Compound	Space group	Case	measured	Functional	Remark	Result
ErSeO3Cl	Pnma	(010) surface, 6.9 Å film	-	HSE06	-	maximum local spin moment 2.957 Bohr magnetons
F$_4$K$_2$O$_2$Ru	#12	N dopant on an O site, 1/8 substitution	-	r2SCAN+rVV10	doubtful: differences from other cells or methods may come from unequal k-meshes, smearings or other settings	maximum local spin moment 0.422 Bohr magnetons
MnO$_4$Pd	#14	-	-	PBEsol	doubtful: it relaxed to a cell whose proportions differ from the given one's by over 8%	maximum local spin moment 2.257 Bohr magnetons
KUO3	Pm-3m	Mo substituting for U, 1 in 7	-	PBEsol	doubtful	maximum local spin moment 1.049 Bohr magnetons
BrCl$_5$MnTl$_2$	#107	-	-	r²SCAN	-	maximum local spin moment 3.007 Bohr magnetons; ΔE$_{mix}$ vs. Fm$\bar{3}$m Tl$_2$MnBr$_6$ and Fm$\bar{3}$m Tl$_2$MnCl$_6$ 1.608 meV per atom
CrLaSe$_3$	#62	-	-	SOGGA	-	maximum local spin moment 2.911 Bohr magnetons
RbErO<sub>2</sub>	R-3m, #166	-	-	PBEsol	-	maximum local spin moment 2.858 Bohr magnetons
AgAsNi$_2$O$_6$	#146	neutral interstitial As, 40-site supercell	-	HSE06	-	maximum local spin moment 1.736 Bohr magnetons
AlCrGaInO$_6$	#146	-	-	HSE06	-	maximum local spin moment 2.582 Bohr magnetons
C$_2$N$_2$NiSe$_2$	#12	-	-	HSE06	-	maximum local spin moment 1.530 Bohr magnetons
Br$_6$FeZr	#12	-	-	rVV10	-	maximum local spin moment 3.463 Bohr magnetons
C$_2$N$_2$NiS$_2$	#12	-	ordered moment 1.75 μB (for Ni, 1.5 K, neutron powder diffraction)	r2SCAN+rVV10	-	maximum local spin moment 1.490 Bohr magnetons